Calculated properties

crystal, space group, case, theory, remark, result, lab value
FeGa₃ (100) surface, P4₂/mnm, 6.2-Å-thick slab, PBEsol, doubtful, mean NN distance 2.369 Å; slab thickness d between the centres of the outermost atoms 4.800 Å; smallest interatomic separation 2.181 Å, -
hexagonal CrSi₂ (0001) surface, -, 12.6-Å-thick slab, r2SCAN, doubtful, mean NN distance 2.403 Å; slab thickness d between the centres of the outermost atoms 10.61 Å; smallest interatomic separation 2.333 Å, -
chalcopyrite CuInSe₂, -, -, PBEsol, -, average volume per atom 24.1 Å^3/atom, volume 24.29 Å³/atom (diffraction)
wurtzite InN, -, -, PET-MAD-S 1.6 (machine-learned potential), -, average volume per atom 15.5 Å^3/atom, volume 15.39 Å³/atom (diffraction)
Sr₂TiNbO₆, I4/m, "Ba-for-Sr substitution, 1/6 substitution", PET-OMat-S (machine-learned potential), -, substitutional energy 0.28 eV, -
antifluorite Li2S, Fm-3m, -, PBE, -, a-axis lattice constant 5.701 Å, "a = 5.71 Å (fluorite, X-ray diffraction)"
ZnSnO₃, C2/m, -, MACE-MPA-0 (machine-learned potential), without LO-TO splitting, top zone-centre optical mode 630 1/cm, -
TaAsP (100) surface, C2/m, 4.0-Å-thick slab, r2SCAN, -, WF 5.23 eV, -
LaYO₃ (010) surface, P2₁/m, 5.6-Å-thick slab, PBE0@PBE, -, calculated direct band gap 4.766 eV, -
Cs3CuO, P63/mmc, "N substituting for O, 1 in 6", PBEsol, -, a-axis lattice constant 7.810 Å; lattice parameter c 6.980 Å; mean distance between the dopant and its 6 nearest neighbours 2.861 Å; relative variation of the volume per atom 1.260 %, -
α-cristobalite SiO₂, -, "neutral Cu interstitial defect, 24-atom supercell, O-rich conditions", PBEsol, -, formation enthalpy 4.11 eV, -
MnCoSn2O6, R3, -, PBEsol, not the ground state, total magnetic moment per atom 0.78 μ_B/atom, -